First-principles data

We ran PBE on GaHfTaO6 [Cc, monoclinic] and found that its net spin moment is 0.00 μB per atom.
When BaMo3Se3 [P63/m, hexagonal] is calculated with r2SCAN, the formation energy from the elements is -0.98 eV/atom.
When Zr2VGe3Sb3 [P4/nmm, tetragonal] is calculated with r2SCAN, the volume per atom is 19.9 Å³/atom.
When CdSiSb2 [I-42d, tetragonal] is calculated with r²SCAN+rVV10, the density is 5.33 g/cm³, the energy above the lowest-energy combination of other phases is 79 meV/atom and the atomization energy per atom is 2.90 eV/atom.
We ran r²SCAN+rVV10 on Cs5CuAs2 [R-3m] and found that its energy above the lowest-energy combination of other phases is -18 meV/atom.
We ran PBEsol on ZrHgZn [P63mc] and found that its density is 10.56 g/cm³ and its density of states at the Fermi level is 0.35 per eV per atom.
When Ba4Fe3O7 [Imm2] is calculated with r²SCAN+U, the volume per atom is 16.4 Å³/atom.
When CoCr3O6 [R-3] is calculated with r²SCAN+U, the formation energy from the elements is -2.07 eV/atom.
We ran r²SCAN+rVV10 on Cs2LiBiF6 [Fm-3m, cubic] and found that its formation energy from the elements is -2.91 eV/atom.
We ran r²SCAN+U on NiPdPt2O6 [Cmmm, orthorhombic] and found that its density is 9.75 g/cm³ and its energy above the lowest-energy combination of other phases is -23 meV/atom.
When Ca2La2Sb2O [I4/mmm, tetragonal] is calculated with r²SCAN+rVV10, the shear elastic modulus is 33 GPa and the elastic modulus (E) is 83 GPa.
We ran r2SCAN on Co2NiGa martensite and found that its net spin moment is 0.98 μB per atom.
We ran r2SCAN on NiAs-type baria and found that its calculated band gap is 2.90 eV. Experiment gives BaO (phase not stated) a band gap of 3.8 eV (123 to 303 K).
We ran r²SCAN+rVV10 on copper manganite [Imma, orthorhombic] and found that its formation energy from the elements is -1.72 eV/atom.
When U2Os6B [Fm-3m] is calculated with r2SCAN, the density is 19.87 g/cm³, the atomization energy per atom is 7.62 eV/atom and the density of states at the Fermi level is 0.497 per eV per atom.
We ran r2SCAN on NaTl2ScF6 [P4/mmm] and found that its net spin moment is 0.00 μB per atom.
When Cs2CrP2 [P-1] is calculated with HSE06+D3, the volume per atom is 31.2 Å³/atom.
When Ba2LaBiO6 [C2/m] is calculated with r2SCAN, the formation energy from the elements is -2.60 eV/atom.
When KErSe2 [R-3m, rhombohedral] is calculated with PBE (remark: 4f moments left out), the net spin moment is 0.00 μB per atom.
When KBaNbO4 [C2/m, monoclinic] (compare: mixture) is calculated with PBE against the same mixture, the PBE energy relative to the mixture of competing phases is -9 meV/atom.
We ran r2SCAN on PbMg6O8 [Cmmm, orthorhombic] and found that its volume per atom is 10.7 Å³/atom.
When RuCl2F2 [P21/c, monoclinic] is calculated with r²SCAN+rVV10, the volume per atom is 17.5 Å³/atom.
When Nd2Ru4Si3P [P4mm] is calculated with r2SCAN, the volume per atom is 17.0 Å³/atom.
When ordered Ge0.5Si1.5MoN4 [P3m1, trigonal] is calculated with r2SCAN, the volume per atom is 10.7 Å³/atom.
When Tl2Cd3Se4 [C222] (no spin) is calculated with r²SCAN+rVV10, the calculated band gap is 1.54 eV.
We ran rev-vdW-DF2 on Th2SeS3 [P21/m] (species: S Th2S3, start: crystal) (remark: the crystal is unstable) and found that its ΔE_rxn for S(s) loss is 2.12 eV per S atom and its energy to give off solid Th2S3 is 1.95 eV per formula unit of Th₂S₃.
When Ce3Y4O12 [R3, rhombohedral] is calculated with HSE06, the calculated smallest direct band-gap energy E_g,dir is 3.88 eV.
We ran HSE06 on ordered Cs0.5Li0.5Cl [P4/nmm, tetragonal] and found that its calculated smallest direct band-gap energy E_g,dir is 6.72 eV.
We ran r²SCAN+U on YbCr(BO3)2 [R-3] and found that its formation energy from the elements is -2.88 eV/atom.
When ScAlCO [R-3m, rhombohedral] is calculated with r2SCAN, the volume per atom is 11.6 Å³/atom. In experiments on it, the volume is 11.55 Å³/atom (293 K, diffraction).
We ran r2SCAN on TaFeC [P4/nmm] and found that its density is 11.85 g/cm³, its energy above the lowest-energy combination of other phases is 15 meV/atom, its atomization energy per atom is 7.19 eV/atom and its density of states at the Fermi level is 0.18 per eV per atom.
We ran HSE06 on BiTeBr [P3m1] and found that its calculated smallest direct band-gap energy E_g,dir is 1.66 eV. When it is measured, the smallest direct gap is 0.59 eV (absorption edge).